First-principles data

When monoclinic Li29MgZnO(CN2)15(NH2) (space group Cm) is calculated with DFT-r2SCAN, the average volume per atom is 12 A^3/atom.
When Cs2Li8Se3S2 (space group I4/mmm) is calculated with DFT-HSE06, the average volume per atom is 21 A^3/atom.
Experiment gives Te2O5 (P21) a volume of 13.85 Å³/atom (diffraction). When Te2O5 (space group P21) is calculated with r2SCAN+rVV10, the average volume per atom is 14 A^3/atom.
We ran DFT-r2SCAN on tetragonal AgYSe2 (space group P-421m) and found that its average volume per atom is 25 A^3/atom.
Measurements on ZnSb2O4 (P42/mbc) find a volume of 15.28 Å³/atom (diffraction). When ZnSb2O4 (space group Pnma) is calculated with r2SCAN+rVV10, the average volume per atom is 15 A^3/atom.
When tetragonal IrOs4 (space group I4/m) is calculated with DFT-r2SCAN, the average volume per atom is 14 A^3/atom.
We ran r2SCAN+rVV10 on Li2Mg2Hg3Al2S9 (space group P1) and found that its average volume per atom is 22 A^3/atom.
We ran r2SCAN+rVV10 on triclinic Be6Mg2Te3Se5 (space group P1) and found that its average volume per atom is 21 A^3/atom.
We ran r2SCANh on monoclinic Nb16Sr6NaCsO32 (space group Pm) and found that its average volume per atom is 14 A^3/atom.
We ran DFT-r2SCAN on tetragonal Mg3Rb9H14F (space group I4/mcm) and found that its average volume per atom is 21 A^3/atom.
We ran DFT-r2SCAN on orthorhombic ZrHf2ScC2N2 (space group Pmma) and found that its average volume per atom is 12 A^3/atom.
We ran r2SCAN+rVV10 on orthorhombic aluminum antimonate (space group Pna21) and found that its average volume per atom is 10 A^3/atom.
We ran r2SCAN+rVV10 on orthorhombic CuN2AsF6 (space group P212121) and found that its average volume per atom is 14 A^3/atom.
We ran DFT-HSE06 on Ag15Hg2Al15O32 (space group R-3m) and found that its average volume per atom is 11 A^3/atom.
When hexagonal Mg2Sc3Sr (space group P-6m2) is calculated with r2SCAN+rVV10, the average volume per atom is 27 A^3/atom.
When tetragonal Al2Ag6Ta (space group P4/nmm) is calculated with DFT-r2SCAN, the average volume per atom is 17 A^3/atom.
We ran DFT-r2SCAN on hexagonal SnPt2NiSb2 (space group P63/mmc) and found that its average volume per atom is 19 A^3/atom.
We ran DFT-r2SCAN on tetragonal Co8Fe7Te2 (space group P4mm) and found that its average volume per atom is 14 A^3/atom.
We ran DFT-r2SCAN on orthorhombic Mg2GeSiN4 (space group Pmn21) and found that its average volume per atom is 11 A^3/atom.
We ran DFT-r2SCAN on SrCa2AlO4F (space group I4/mcm) and found that its average volume per atom is 13 A^3/atom.
We ran DFT-r2SCAN on cubic GaBe4Rh (space group F-43m) and found that its average volume per atom is 10 A^3/atom.
When rhombohedral SnMg26As18 (space group R-3m) is calculated with r2SCAN+rVV10, the average volume per atom is 21 A^3/atom.
We ran r2SCAN+rVV10 on TlGaCl6 (space group P21212) and found that its average volume per atom is 29 A^3/atom.
We ran r2SCAN+rVV10 on monoclinic SnGe3Se4 (space group Pm) and found that its average volume per atom is 25 A^3/atom.
We ran r2SCAN+rVV10 on cubic Ga6InNi8Hf (space group Pm-3m) and found that its average volume per atom is 13 A^3/atom.
When Na2CdSiSe4 (space group Pc) is calculated with DFT-r2SCAN, the average volume per atom is 28 A^3/atom.
When TiO2 (P42/mnm) is measured, the volume is 10.41 Å³/atom (diffraction). When cubic titanium dioxide (space group Fd-3m) is calculated with DFT-r2SCAN, the average volume per atom is 12 A^3/atom.
When triclinic ScBeZnMgLiSe5 (space group P1) is calculated with DFT-r2SCAN, the average volume per atom is 21 A^3/atom.
When CaN8 (space group Im-3m) is calculated with DFT-r2SCAN, the average volume per atom is 19 A^3/atom.
We ran DFT-r2SCAN on tetragonal GaZn4Ir8Si3 (space group I4/mmm) and found that its average volume per atom is 13 A^3/atom.
In experiments on NdFeO3 (Pnma), the volume is 11.82 Å³/atom (293 K, diffraction). We ran r2SCAN+U on neodymium orthoferrite perovskite and found that its average volume per atom is 12 A^3/atom.
We ran r2SCAN+rVV10 on trigonal TiCaTeO6 (space group P312) and found that its average volume per atom is 13 A^3/atom.